* Ag8Sn2Sb (#12): DFT-r2SCAN electronic density of states near the Fermi level (within about 0.4 eV) 0.279 states/eV per atom
* gallium trichloride (#2), P = 2 GPa: r2SCAN+rVV10 volume per atom 23 A^3/atom [measured: GaCl3 (C2/m) at ambient pressure: volume = 29.31 Å³/atom (diffraction)]